Calculated properties

* Mo3ReS5Se3 [Pm], -1% [010] uniaxial strain: GFN1-xTB (tight binding) (remark: doubtful: it relaxed to a cell whose proportions differ from the given one's by over 8%) density of states N(E) averaged over approximately EF ± 0.4 eV 0.241 states/eV per atom, strain energy Es 0.606 meV atom⁻¹, uniaxial normal stress (compression negative) -1.102 GPa
* Nb3WO8 (niobium tungsten oxide) [P2/m], under biaxial strain of +2% in the (001) plane, other dimensions fixed: DFT-PBE density of states N(E) averaged over approximately EF ± 0.4 eV 0.490 states/eV per atom, strain energy Es 14.13 meV atom⁻¹, mean in-plane stress (negative in compression) 9.476 GPa
* ZnBiF6 (zinc bismuth fluoride) [R-3], +1.2% [0001] uniaxial strain: DFT-PBEsol a-axis lattice constant 5.537 Å, c lattice constant 14.52 Å, D_calc 5.018 g/cm³, mean nearest-neighbour (NN) spacing 2.014 Å, shortest F nearest-neighbour distance 1.994 Å, maximum first-shell bond length around fluorine 2.152 Å
* simple cubic arsenic: PBE+D3(BJ) volume per atom 19.5 A^3/atom; vs experiment: As (R-3m): volume = 21.52 Å³/atom (299 K, diffraction)